When tetragonal In$_{2}$CS (space group I-42d, No. 122) is calculated with DFT (r2SCAN), the volume is 20.8 Å³/atom.
When rhombohedral BiNiO$_{3}$ (space group R3c, No. 161) is calculated with DFT (r2SCAN), the volume is 11.3 Å³/atom.
We ran DFT (r2SCAN) on RuGa2 (space group Fddd) and found that its volume is 14.0 Å³/atom.
As measured, TaIrSi (Pnma) has a volume of 14.64 Å³/atom (diffraction). When orthorhombic TaIrSi (space group Pnma, No. 62) is calculated with MS1, the volume is 14.5 Å³/atom.
When orthorhombic IrPtRh$_{4}$Ni$_{2}$Al$_{8}$ (space group Imm2, No. 44) (under uniaxial strain of -1.5% in the [001] direction) is calculated with MACE-MPA-0 (machine-learned potential), the volume is 13.3 Å³/atom.
When tetragonal ordered CdS$_{0.4}$Se$_{0.6}$ (space group I4/mmm, No. 139) (under uniaxial strain of -3.6% in the [001] direction) is calculated with DFT (PBEsol), the volume is 21.0 Å³/atom.
When triclinic C$_{6}$H$_{5}$FN$_{2}$ (space group P-1, No. 2) (pressurized to 4.5 GPa) is calculated with r2SCAN+D4, the volume is 8.2 Å³/atom.
When 3R-InSe (+1.2% (10-10) biaxial strain) is calculated with MACE-MPA-0+D3(BJ) (machine-learned potential), the volume is 30.7 Å³/atom.
When MgSc2HfO6 (space group R-3) is calculated with hybrid DFT (HSE06), the volume is 12.1 Å³/atom.
Experimentally, C20H14S2 (P21/c) at ambient pressure has a volume of 10.11 Å³/atom (93 K, diffraction). When monoclinic C$_{20}$H$_{14}$S$_{2}$ (space group P2$_{1}$/c, No. 14) (pressurized to 3 GPa) is calculated with HSE06+D3, the volume is 8.7 Å³/atom.
We ran HSE06+D3 on Hf3Br2Cl4 (space group P3m1) (-0.75% biaxial strain in the (0001) plane) and found that its volume is 22.1 Å³/atom.
We ran DFT (PBEsol) on cubic TiTaFeCo (space group F-43m, No. 216) (-2% (001) biaxial strain) and found that its volume is 13.0 Å³/atom.
We ran WC on tetragonal Rb$_{2}$AgAuH$_{6}$ (space group I4/mmm, No. 139) and found that its volume is 15.2 Å³/atom.
We ran PET-OMAD-S+D3(BJ) (machine-learned potential) on monoclinic As$_{4}$Te$_{5}$ (space group P2$_{1}$/m, No. 11) (pressurized to 1 GPa) and found that its volume is 26.1 Å³/atom.
When PbS (Fm-3m) is measured, the volume is 26.15 Å³/atom (diffraction). When rhombohedral PbS (space group R3m, No. 160) is calculated with BEEF-vdW, the volume is 33.9 Å³/atom.
We ran hybrid DFT (HSE06) on monoclinic Cd$_{3}$Zn$_{4}$Te$_{7}$ (space group Cm, No. 8) and found that its volume is 31.6 Å³/atom.